Computed values

1. tin molybdenum sulfide SnMoS4 in #187: revTPSS (remark: doubtful: the gap is so narrow that the bands may be crossed or inverted) theoretical smallest valence-to-conduction band gap at the same k-point 1.150 eV
2. Cu2O in Pn-3m, -2% uniaxial strain along [110]: DFT (PBEsol) average volume per atom 12.8 Å³/atom [experiment: unstrained Cu2O (Pn-3m): volume 12.97 Å³/atom (diffraction)]
3. palladium gold silver antimonide PdAu2Ag2Sb in #115: PET-MAD-S 1.6 (machine-learned potential) stiffness matrix element C11 84.03 GPa, stiffness matrix element C12 99.59 GPa, stiffness matrix element C13 87.20 GPa, stiffness matrix element C33 116.2 GPa, stiffness matrix element C44 15.83 GPa
4. GeSc2SeTe3 in #44, +4.5% biaxial strain in the (100) plane: AM05 electron effective mass 0.49 m0
5. GeSnZr2O6 in #123, at 4 GPa: PBE0@PBE theoretical band-gap energy 3.47 eV
6. Mn2IrPd intermetallic in #12: DFT (PBEsol) lattice parameter a 8.590 Å, cell length b 2.767 Å, c 4.610 Å, density 12.62 g/cm³, mean distance to the closest neighbouring atom 2.604 Å, lattice parameter β (conventional cell) 101.2 deg
7. yttrium scandium gallium nitride YScGa2N4 in #123, on the lattice of YScAl2N4: DFT (PBEsol) mean distance to the closest neighbouring atom 2.150 Å, average distance from the Ga site to its 6 nearest neighbors 2.222 Å
8. indium gallium aluminum nitride In3Ga3Al2N8 in #156: r2SCAN meta-GGA theoretical smallest valence-to-conduction band gap at the same k-point 0.774 eV
9. rhenium tungsten sulfide ReWS4 in #6, +3% uniaxial strain along [100], other dimensions held: PBE+D3(BJ) density of states within about 0.2 eV of the Fermi energy 0.464 states/eV per atom, energy relative to the unstrained structure 7.370 meV atom⁻¹, uniaxial normal stress (compression negative) 4.425 GPa
10. Li2SrGa2 intermetallic in #139: RPBE density of states within about 0.2 eV of the Fermi energy 0.336 states/eV per atom
11. silicon(IV) oxide (SiO2) in #180: DFT (PBE) (remark: doubtful: it includes the strain energy of another functional's geometry) ΔE relative to P6322 8.01 meV atom⁻¹
12. RbLiMgF4 in P4/mmm: DFT-LDA theoretical band-gap energy 5.48 eV